First-principles data

crystal  space group  case  theory  remark  result  experiment
α-SnS  Pnma  -  PBEsol  doubtful: it relaxed to a cell whose proportions differ from the given one's by over 8%  cell volume per atom 23 Å^3/atom  volume 24.19 Å³/atom (diffraction)
BaPdZn2Si  I4mm  -  r²SCAN  -  cell volume per atom 21 Å^3/atom  -
Ni2AgAu3  #123  -  r²SCAN  -  min. optical phonon freq. at Γ (imag. as negative) 55.85 cm^-1  -
Mg2CdZn2O5  R-3m  +0.75% uniaxial strain along [1-100]  PBEsol  -  strain energy 0.328 meV/atom; σ_uniaxial (tensile > 0) 1.528 GPa  -
CsKAg2O4  C2  -  PBEsol  without LO-TO splitting  highest phonon wavenumber at q = 0 (without LO–TO splitting) 588 cm^-1  -
Sc2ZnSeTe3  #1  -  r²SCAN  -  density ρ 4.361 g/cm^3; nearest-neighbor distance averaged over all atoms 2.592 Å; a-axis lattice constant 6.059 Å; b-axis lattice constant 6.226 Å; c 7.557 Å; average of the 4 shortest interatomic distances from the Zn site 2.624 Å  -
Cd2MgS3  #164  (0001) in-plane biaxial strain of +1.5%  HSE06  -  calculated energy gap 1.9 eV  -
YGeNO2  Imma  -  PBEsol  -  m_e* 0.74 mₑ  -
MgHg2Se2Te  Imm2  -  HSE06  -  min. optical phonon freq. at Γ (imag. as negative) 25.37 cm^-1  -
CdAuAgGeTe4  #82  -  HSE06  -  E_f -0.2 eV atom⁻¹  -
Rh2Zn  #227  -  HSE06  -  min. optical phonon freq. at Γ (imag. as negative) -117.3 cm^-1  -
ThAg2K2S4  #12  [100] axis strained by +1.6%, remaining dimensions unchanged  SevenNet-0 (machine-learned potential)  -  min. optical phonon freq. at Γ (imag. as negative) 47.01 cm^-1  -
Pt4LaBa  #216  using the CaLaPt4 cell parameters  MS-B86bl  -  calculated energy gap 0.0 eV  -
Ti6CN5  #162  -  PBEsol  -  cell volume per atom 9 Å^3/atom  -
Mn2CoSn  F-43m  -  PBEsol  doubtful  D(E) averaged from about 0.2 eV below to about 0.2 eV above E_F 1.067 states/eV per atom; ⟨v_F⟩ 1.023 10⁵ m/s; near-E_F spin polarization 85.57 %; largest on-site spin moment 2.970 μ_B  -
ZnReO3  R-3  -  PBEsol  doubtful  m_h* (harmonic average over directions) 1.205 mₑ  -
VTi4  #87  -  r²SCAN  -  min. optical phonon freq. at Γ (imag. as negative) -77.64 cm^-1  -
ordered Mg0.25Cd0.25Zn0.5Te0.75S0.25  #8  -  r²SCAN  -  m_h* (harmonic average over directions) 0.319 mₑ; highest Γ-point phonon frequency of the simulation cell 312.5 cm^-1; energy relative to the composition-weighted average of MgCdZn2S4 and MgCdZn2Te4 in their P-42m forms 36.01 meV/atom  -
Y2NBi  #129  (110) in-plane biaxial strain of +2%  optB86b-vdW  -  D(E) averaged from about 0.2 eV below to about 0.2 eV above E_F 0.095 states/eV per atom; strain energy 9.935 meV/atom; mean biaxial stress (tension positive) 3.341 GPa  -
YWO4  Cmmm  -  r²SCAN  -  E_f -2.8 eV atom⁻¹  -
ordered Cs0.5Li0.5I  #129  under uniaxial strain of -3% in the [001] direction  GAM  -  cell volume per atom 44 Å^3/atom  -
Ga5P4Sb  Cm  -  HSEsol  -  m_e* 0.28 mₑ  -
VTe2  #160  -  r²SCAN+rVV10  -  density ρ 6.508 g/cm^3; nearest-neighbor distance averaged over all atoms 2.709 Å; a-axis lattice constant 3.618 Å; c 20.67 Å; average of the 6 shortest interatomic distances from the V site 2.710 Å  -
TiCs2F4Cl2  #12  under an applied pressure of 3 GPa  LDA  -  cell volume per atom 19 Å^3/atom  -
AuK2Br2Cl2  #65  (001) in-plane biaxial strain of -1.5%  PET-OMAD-S (machine-learned potential)  -  strain energy 1.474 meV/atom; mean biaxial stress (tension positive) -0.540 GPa  -
Au4Si  #121  under uniaxial strain of -1.5% in the [110] direction  optB88-vdW  -  cell volume per atom 19 Å^3/atom  -
ordered Ba0.5Sr0.5AgP  #164  (0001) in-plane biaxial strain of -3.6%  HSE06  -  cell volume per atom 23 Å^3/atom  -
Pt2Co3  R-3m  -  PBEsol+SOC  -  magnetic moment 1.2 μ_B/atom  -
Te5Se3O16  Pm  -  SCAN+rVV10  -  calculated energy gap 3.4 eV  -
Sn2TiSe6  #162  using the TiSn2S6 cell parameters  r²SCAN+D3(BJ)  without LO-TO splitting  highest phonon wavenumber at q = 0 (without LO–TO splitting) 299 cm^-1  -
AlB3N4  #115  under an applied pressure of 12 GPa  HSE06+BSE  -  n_BSE(589 nm) 2.149  -
Mn2LaGe2N  #65  (001) in-plane biaxial strain of +2%  LDA  -  magnetic moment 0.0 μ_B/atom  -